DFT results

According to PET-OMat-S (machine-learned potential), La2Zn3Cd in P-6m2 has a modulus of rigidity (Hill average) of 19.66 GPa, a polycrystalline Young's modulus (Hill) of 51.86 GPa, a highest Gamma-point phonon wavenumber of the calculated cell of 159.5 cm⁻¹, a Poisson's ratio (Hill) of 0.319, a polycrystalline longitudinal sound velocity of 3.325 km/s and a speed of sound (shear waves, polycrystal) of 1.714 km/s.
According to HSEsol, YGe in P21/m has a volume per atom of 22.0 Å³ per atom.
According to HSE06, ScAlGa in Cmcm (remark: without LO-TO splitting) has a highest phonon wavenumber at q = 0 (without LO–TO splitting) of 334 cm⁻¹.
According to PBEsol, LaPtSb in F-43m has an E_form of -1.15 eV atom⁻¹.
According to optB88-vdW, zeta′-Au₅Sn (remark: doubtful: it includes the strain energy of another functional's geometry) has an E_form of -0.03 eV atom⁻¹. Measurements on it find a formation enthalpy of -34.8 kJ/mol (ζ′, hcp).
At the r²SCAN+SOC level, BaSn2 in P63/mmc shows a volume per atom of 36.1 Å³ per atom. In the lab, BaSn2 (P-3m1) shows a volume of 34.65 Å³/atom (293 K, diffraction).
At the r2SCAN level, PtAg₃ in Pm-3m shows a unit-cell edge length a of 4.052 Å, a density of 12.95 g/cm³, an average nearest-neighbor distance of 2.865 Å and an average nearest-neighbor distance around Ag (CN = 12) of 2.865 Å.
According to HSE06, Bi₂O₂Te (bismuth oxytelluride) in I4/mmm (+2% axial strain in the [001] direction) has a total energy per atom referenced to zero strain of 2.278 meV/atom and a σ (uniaxial, tension positive) of 1.756 GPa.